DFT results

Compound  Space group  System  Method  Result  observed
GeSiC$_{2}$  R3m  -  DFT (PBEsol)  elastic stiffness constant C$_{33}$ 463.6 GPa; elastic stiffness constant C$_{44}$ 109.0 GPa; polycrystalline Poisson's ratio ν (Hill average) 0.180; longitudinal sound velocity v$_{l}$ (polycrystalline) 9.204 km s⁻¹; polycrystalline shear wave velocity 5.752 km s⁻¹; θ$_{D}$^el 834.8 K  -
ScAl$_{2}$N$_{3}$  I-4m2  -  DFT-LDA  elastic stiffness constant C$_{33}$ 257.2 GPa; elastic stiffness constant C$_{44}$ 79.65 GPa; polycrystalline Poisson's ratio ν (Hill average) 0.330; longitudinal sound velocity v$_{l}$ (polycrystalline) 9.082 km s⁻¹; polycrystalline shear wave velocity 4.573 km s⁻¹; θ$_{D}$^el 679.9 K  -
hexagonal CrSi$_{2}$  -  -  DFT (PBEsol)  elastic stiffness constant C$_{33}$ 439.4 GPa; elastic stiffness constant C$_{44}$ 160.2 GPa; polycrystalline Poisson's ratio ν (Hill average) 0.187; longitudinal sound velocity v$_{l}$ (polycrystalline) 9.166 km s⁻¹; polycrystalline shear wave velocity 5.688 km s⁻¹; θ$_{D}$^el 825.0 K  C33 385.2 GPa (single crystal), C44 149.1 GPa (single crystal), Poisson's ratio 0.16 (single crystal), Debye temperature 793 K (single crystal, from elastic constants, from the single-crystal elastic constants of Nakamura)
ScGaN$_{2}$  P3m1  biaxially strained by -2% in the (0001) plane  DFT (PBEsol)  elastic stiffness constant C$_{33}$ 243.7 GPa; elastic stiffness constant C$_{44}$ 40.98 GPa; ΔE vs. the undeformed cell 8.383 meV per atom; mean biaxial stress (tension positive) -5.151 GPa; polycrystalline Poisson's ratio ν (Hill average) 0.352; longitudinal sound velocity v$_{l}$ (polycrystalline) 7.254 km s⁻¹  -
InGaN2  R3m  -  DFT (PBEsol)  elastic stiffness constant C$_{33}$ 318.2 GPa; elastic stiffness constant C$_{44}$ 59.16 GPa; polycrystalline Poisson's ratio ν (Hill average) 0.304; empirically estimated Vickers hardness 10.57 GPa; longitudinal sound velocity v$_{l}$ (polycrystalline) 6.132 km s⁻¹; polycrystalline shear wave velocity 3.256 km s⁻¹  -
cooperite (PtS)  -  uniaxial [001] strain of -0.75%  DFT (PBEsol)  elastic stiffness constant C$_{33}$ 330.3 GPa; elastic stiffness constant C$_{44}$ 25.89 GPa; ΔE vs. the undeformed cell 0.597 meV per atom; axial stress under uniaxial loading (tensile positive) -1.380 GPa; polycrystalline Poisson's ratio ν (Hill average) 0.399; longitudinal sound velocity v$_{l}$ (polycrystalline) 4.360 km s⁻¹  -